formula	symmetry	system	method	result	lab value
MgHf₃BO₃	Pm3̄m	-	a learned potential, on a structure that the potential relaxed and DFT didn't	MLIP-relaxed volume (no DFT relaxation) 11.94 Å3/atom; E_f (MLIP energy and geometry, not DFT-relaxed) -2.098 eV per atom; machine-learned force field energy above the hull of competing phases (MLFF-optimised geometry, not optimised by DFT) 363 meV atom⁻¹	-
CaRhO3	I4/m	-	DFT-HSE06	V/N 11.5 Å3/atom	-
Cs2MgGeTe2Se2	P-421m	-	HSE06+D3	V/N 32.7 Å3/atom	-
Bi₂O₃	Pbcn	-	DFT-r2SCAN	E_f -1.28 eV per atom	Bi2O3 (monoclinic, P21/c): formation enthalpy = -574 kJ/mol, or -1.19 eV/atom (298 K)
Cu₃SCl₂	Imm2	-	DFT-r2SCAN	E_f -0.50 eV per atom	-
SnGe₇	P6₃mc	-	DFT-HSE06	computed lowest direct bandgap 0.11 eV; computed energy gap including spin-orbit interaction 0.00 eV	SnGe7 (alloy, Fd-3m): band gap = 0.44 eV (film, 295 K, micro-photoluminescence peak of the direct band-edge emission), band gap = 0.49 eV (film, 4 K, photoluminescence peak)
CsTh₂As₂P	P6₃mc	-	HSE06 with spin-orbit coupling	computed band gap 1.17 eV	-
YCo₄B	P6/mmm	H in an interstitial position	DFT-r2SCAN	binding energy of an extra hydrogen atom to the host lattice 0.01 eV; partial atomic volume of a single added H atom 2.0 Å^3; Δμ_tot of the cell upon incorporation of a single H atom 0.11 μ_B; total moment difference M_tot(host) − M_tot(host + one H atom) -0.11 μ_B	-
LaTa₂Ru₃	R3m	-	DFT-r2SCAN	magnetic moment per atom 0.00 Bohr magnetons per atom	-
GdAg₁₄Cd₆InSn₆Te₁₄Se₁₄	P1	-	r2SCAN+rVV10	shear modulus of elasticity 12 GPa; E 33 GPa	-
Li₁₃W₁₅N₂₈	R3	-	DFT-r2SCAN	bulk modulus B0 198 GPa	-
CuMg₄O₅	Pnnm	compare: mixture	RPBE	volume calculated with the RPBE functional 10.13 Å3/atom; RPBE enthalpy of formation ΔHf at 0 K -2.056 eV per atom; maximum local magnetic moment (RPBE) 0.42 μ_B	-